DFT results

WMgF6 (space group Fm-3m, #225) by MS-PBEl → formation energy -2.52 eV per atom
InSc2Ag (space group Pmmm, #47) by HSE → theoretical band gap 0.00 eV
CdZnGe2As4 (space group I-4, #82) by PET-OMat-S (machine-learned potential) → volume 25.0 Å³ per atom
AuSr2P (space group Fm-3m, #225) by GGA-PBEsol → elastic constant C44 24.06 GPa, Poisson's ratio (Hill average) 0.251, longitudinal speed of sound in a polycrystal 3.730 km/s, transverse speed of sound in a polycrystal 2.152 km/s, elastic Debye temperature 241.9 K
molybdenum phosphide (space group Cmcm, #63), in the unit cell of CrP by SevenNet-l3i5 (machine-learned potential) (remark: without LO-TO splitting) → highest zone-center phonon 528 cm⁻¹; vs experiment: unstrained MoP (P-6m2): highest zone-centre phonon = 409 cm⁻¹ (single crystal, Raman at room temperature)
Pd2AuAl3 (space group P4/mmm), on the lattice of Pd2NiAl3 by GGA-PBEsol → phonon-limited resistivity at 300 K 6.4 μΩ cm
TiTaSi2As2 (space group P4mm, #99), in the unit cell of TaVSi2As2 by HSE → theoretical band gap 0.00 eV
Sr2Mg3O5 (space group Immm), +1.6% uniaxial strain along [001] by GGA-PBEsol → lowest optical phonon at the zone centre (negative if imaginary) -99.57 cm⁻¹, mean electronic relative permittivity 3.821, long-wavelength refractive index (mean over directions) 1.955
PbSi6C7 (space group I-4m2) by PET-OMAD-S (machine-learned potential) → elastic constant C44 192.8 GPa, Poisson's ratio (Hill average) 0.190, longitudinal speed of sound in a polycrystal 9.033 km/s, transverse speed of sound in a polycrystal 5.589 km/s, elastic Debye temperature 818.4 K
Al2Sr3As4 (space group C2/c, #15), under an applied pressure of 0.5 GPa by r²SCAN → lowest optical phonon at the zone centre (negative if imaginary) 57.56 cm⁻¹, mean electronic relative permittivity 7.997, long-wavelength refractive index (mean over directions) 2.828
Mg3HgSe3Te (space group P3m1, #156), +1.2% (11-20) biaxial strain by PBEsol+D3 → theoretical band gap 0.69 eV
rocksalt cesium fluoride, uniaxially strained by +1.6% along [001] by WC → hole mass (harmonic mean over directions) 1.846 m_e, energy relative to the unstrained cell 0.686 meV/atom, uniaxial stress, positive in tension 0.579 GPa
Fe2DyO6 (space group P-31m, #162) by GGA-PBEsol → volume 10.7 Å³ per atom
PbSr2S3 (space group P-3m1, #164) by r²SCAN+D3(BJ) → formation energy -1.94 eV per atom
Te2Se (space group R3m, #160), -2.4% (0001) biaxial strain by MN15 → theoretical band gap 1.74 eV
2H-vanadium ditelluride by HSE06+D3(BJ) → lowest optical phonon at the zone centre (negative if imaginary) 28.41 cm⁻¹